CsGa2P5O16 (Pc): theory against experiment

### Volume
| source | value | notes |
|---|---|---|
| expt. | 13.57 Å³/atom | diffraction |
| DFT-r2SCAN | 13.64 Å³/atom | calculated |